Computed values

formula & space group & case & method & remark & result & measured \\
\hline
WMo & Cmmm, orthorhombic & - & optB88-vdW & - & density of electronic states g(E) within roughly 0.2 eV on either side of the Fermi level 0.558 states/eV per atom; mean Fermi velocity ⟨v$_{F}$⟩ 7.655 10⁵ m/s & - \\
W$_{2}$Mo$_{2}$Se$_{3}$STe$_{4}$ & - & sheet & HSE06@PBE & doubtful & CBM depth below vacuum 3.9 eV & - \\
InP & - & (110) film, about 8 Å thick, with As for the outermost P & DFT-PBEsol & - & average nearest-neighbor distance ⟨d$_{NN}$⟩ 2.539 Å; geometric thickness (center to center of the outermost atoms) 7.019 Å; substituent–host NN distance in the slab 2.590 Å & - \\
ZrSeTe & P$\bar{6}$m2, hexagonal & - & PBE+D3(BJ) & doubtful: the average over energy may be far from the value at the Fermi level itself, and can even change the other way & density of electronic states g(E) within roughly 0.4 eV on either side of the Fermi level 0.544 states/eV per atom & - \\
AgSnSe2 & R-3m & (11-20) surface, 6.1 Å film & PET-MAD-S 1.6 (machine-learned potential) & - & surface energy per unit area 0.3 J/m² & - \\
HfMoN$_{2}$ & P$\bar{6}$m2, hexagonal & (11$\bar{2}$0) face, 7.4 Å film & DFT-PBE & - & average nearest-neighbor distance ⟨d$_{NN}$⟩ 2.118 Å; distance between the top and bottom atomic planes of the slab 6.086 Å; minimum interatomic distance 2.012 Å & - \\
KCaCO$_{3}$F & P$\bar{6}$m2, hexagonal & (11$\bar{2}$0) face, 5.2 Å film & DFT (LDA) & - & ionization energy 5.7 eV & - \\
rock-salt AgCl & Fm$\bar{3}$m, cubic & (001) face, 8.4 Å film & DFT (LDA) & - & calculated direct band gap 2.309 eV & bulk AgCl (Fm-3m): smallest direct gap 5.15 eV (single crystal, direct transition at zone centre) \\
Ga4AlP5 & I-4 & - & DFT-PBEsol & - & direction-averaged hole mass m$_{h}$ (harmonic mean) 0.226 m_e & - \\
CoFe & R$\bar{3}$m, rhombohedral & (11$\bar{2}$0) face, 7.6 Å film & DFT-PBE & - & work function 4.1 eV & - \\
GaAlNP & P3m1, trigonal & Pb replacing Ga, 1 in 9 & PBE+D3 & doubtful: it includes the strain energy of another functional's geometry & ΔE$_{sub}$ 3.6 eV & - \\
TiGa3 & Pm-3m & (111) surface, 11.4 Å film & r2SCAN+SOC & - & density of electronic states g(E) within roughly 0.2 eV on either side of the Fermi level 0.291 states/eV per atom & - \\
SnGe & R$\bar{3}$m, rhombohedral & (11$\bar{2}$0) face, 8.6 Å film, hydrogen-capped & DFT-PBEsol & - & calculated bandgap 0.5 eV & - \\
Hf$_{2}$Sn$_{2}$S$_{3}$Se$_{5}$ & Pm, monoclinic & neutral Se vacancy (site 4 of 5), 24-atom cell, from the pure elements & PBE+D3(BJ) & - & ΔE$_{f}$ 1.9 eV & - \\
MoNi4 & I4/m & (001) surface, 5.3 Å film & DFT-PBEsol & - & work function 4.8 eV & - \\
wurtzite AlP & - & (10$\bar{1}$0) face, 16.8 Å film & DFT-PBEsol & - & CBM depth below vacuum 3.9 eV & - \\
Cs$_{3}$SbAsI$_{9}$ & P3m1, trigonal & neutral Cs vacancy (site 1 of 3), 28-atom cell & DFT (r2SCAN) & doubtful: the moment doesn't fit the electron count, so bands are partly filled on this k-mesh & total magnetic moment per cell 0.887 μ_B; largest single-site spin moment (m$_{max}$) 0.090 μ_B & - \\
2H-WSe2 & P63/mmc & neutral W vacancy, 24-atom cell & DFT-PBEsol & doubtful: the moment doesn't fit the electron count, so bands are partly filled on this k-mesh & total magnetic moment per cell 0.738 μ_B; largest single-site spin moment (m$_{max}$) 0.097 μ_B & - \\
MgZn$_{3}$O$_{4}$ & Pm, monoclinic & N replacing O (site 4 of 8), 12.5% N & DFT-PBE & - & calculated widest band gap in the vicinity of the Fermi level 0.850 eV; calculated HOMO-LUMO energy gap ΔE$_{HL}$ 0.000 eV & Mg0.25Zn0.75O (alloy, wurtzite, P63mc): band gap 3.8 eV (film, 300 K, optical absorption) \\
TaSe$_{2}$ & P6$_{3}$/mmc, hexagonal & sheet, 2 layers & DFT (LDA) & - & density of electronic states g(E) within roughly 0.2 eV on either side of the Fermi level 0.801 states/eV per atom & - \\
HfZr$_{3}$N$_{4}$ & P$\bar{1}$, triclinic & neutral N vacancy (next to 2 Hf and 4 Zr), 32-atom cell, from the pure elements & DFT-PBEsol & - & ΔE$_{f}$ 3.5 eV & - \\
Cu$_{7}$Au$_{2}$Zn$_{3}$ & P321, trigonal & - & DFT (LDA) & - & volume 12 Å^3/atom & - \\
HfZr$_{2}$TiO$_{8}$ & I$\bar{4}$, tetragonal & neutral Ti-on-Zr antisite defect (8-fold site), 24-atom cell & hybrid DFT (HSE06) & - & calculated widest band gap in the vicinity of the Fermi level 4.053 eV; calculated HOMO-LUMO energy gap ΔE$_{HL}$ 4.053 eV & - \\
Co$_{2}$Al$_{3}$ & C2/m, monoclinic & Fe replacing Co, 8.33% Fe & DFT-PBEsol & - & a 8.578 Å; lattice parameter b 2.738 Å; c lattice constant 6.460 Å; doped-site bond distance d$_{avg}$, averaged over the 12 nearest neighbours 2.584 Å; volume change per atom -0.019 % & - \\